Simulation summary

Experiment gives unstrained Zr2N2S (P63/mmc) a volume of 14.47 Å³/atom (diffraction). β-Zr2N2S (-3% uniaxial strain along [1-100]) was studied in LDA, where its atomic volume equals 13.8 Å³ per atom.
AlAsSe2Te2 (P-6m2, no. 187) was studied in PET-OMat-S (machine-learned potential) (remark: doubtful: it includes the strain energy of another functional's geometry), where its ΔH_f equals -0.08 eV/atom.
TiNiSi4 (titanium nickel silicide) (P2/c, no. 13) (at 10 GPa) was studied in SCAN, where its electronic DOS in a window of about ±0.4 eV centered on the Fermi energy equals 0.315 states/eV per atom.
Experimentally, unstrained Cs3CoBr5 (I4/mcm) has a volume of 37.39 Å³/atom (diffraction). Within PBE, Cs3CoBr5 (cesium cobalt bromide) (I4/mcm, no. 140) (+1% biaxial strain in the (001) plane) is found to have an atomic volume of 42.0 Å³ per atom.
In4P2AsSb (I-42m, no. 121) was studied in PBE, where its atomic volume equals 29.6 Å³ per atom.
In the lab, Au5Sn (R32) shows a formation enthalpy of -34.8 kJ/mol (ζ′, hcp). Au5Sn intermetallic (R32, no. 155) was studied in PBE+D3(BJ) (remark: doubtful: it includes the strain energy of another functional's geometry), where its ΔH_f equals -0.07 eV/atom.
PbSi7C4 (P3m1, no. 156) was studied in LDA (remark: doubtful: it includes the strain energy of another functional's geometry), where its ΔH_f equals 0.14 eV/atom.
Al2GaB3As6 (P3m1, no. 156) was studied in r2SCAN, where its reciprocal of the direction-averaged inverse hole effective mass equals 0.255 m_e.
In experiments on unstrained TaKO3 (Pm-3m), the band gap is 3.5 eV (powder, diffuse reflectance). cubic TaKO3 (+3% uniaxial strain along [110]) was studied in HSE06@PBE, where its theoretical band gap E_g equals 3.81 eV.
Within PBE+D3(BJ), HgZnGaSb2 (P2/m) is found to have an electronic DOS in a window of about ±0.2 eV centered on the Fermi energy of 0.422 states/eV per atom.
Within PET-OMat-S (machine-learned potential), a sheet of ZrSeTe is found to have a ΔH_f of -1.12 eV/atom.
GeSi2O6 (C2, no. 5) (+1.2% uniaxial strain along [001]) was studied in PBEsol, where its electron effective mass equals 0.53 m_e.
Within PBEsol, beta-V2Zn2O7 (C2/m, no. 12) (-3.6% uniaxial strain along [100], other dimensions held) is found to have an electron effective mass of 1.39 m_e.
Within GFN1-xTB (tight binding), Nb2SSe3 (P-6m2) (+1% biaxial strain in the (0001) plane) is found to have an electronic DOS in a window of about ±0.4 eV centered on the Fermi energy of 1.060 states/eV per atom, an elastic strain energy of 1.515 meV atom⁻¹ and a mean in-plane stress (negative in compression) of 0.975 GPa.
wurtzite SiGe (P63mc) (at 2 GPa) was studied in GFN1-xTB (tight binding), where its atomic volume equals 22.6 Å³ per atom.
HfBaPCl (R3m, no. 160) was studied in r2SCAN+rVV10, where its electronic DOS in a window of about ±0.2 eV centered on the Fermi energy equals 0.293 states/eV per atom and its average band velocity magnitude at E_F equals 3.030 10⁵ m/s.